DFT results

rigid-ion Morse (force field) gives SnSiO4 (P2) (+1.2% biaxial strain in the (100) plane) an energy relative to the unstrained cell of 0.763 meV/atom and a mean in-plane stress, positive in tension of 0.709 GPa. DFT (PBEsol) gives a nanosheet of tungsten diselenide a mean distance to the nearest neighbour of 2.535 Å, a height between the outermost atoms of 3.763 Å, a lattice constant a of 3.252 Å, a lattice constant b of 5.883 Å and a mean distance from the Se site to its 3 nearest neighbours of 2.560 Å. DFT (PBEsol) predicts that gallium aluminum nitride (GaAl3N4) (Cm) (+0.5% (001) biaxial strain) has a lattice constant a of 11.51 Å, a lattice constant b of 3.146 Å, a lattice constant c of 5.409 Å, a density of 3.988 g/cm³, a mean distance to the nearest neighbour of 1.901 Å and a shortest distance from Ga to its first shell of neighbours of 1.936 Å. rigid-ion Morse (force field) predicts that ilmenite-type manganese metastannate (-1.5% (0001) biaxial strain) has a volume of 12 Å³ per atom. In experiments on unstrained MnSnO3 (R-3), the volume is 12.02 Å³/atom (diffraction).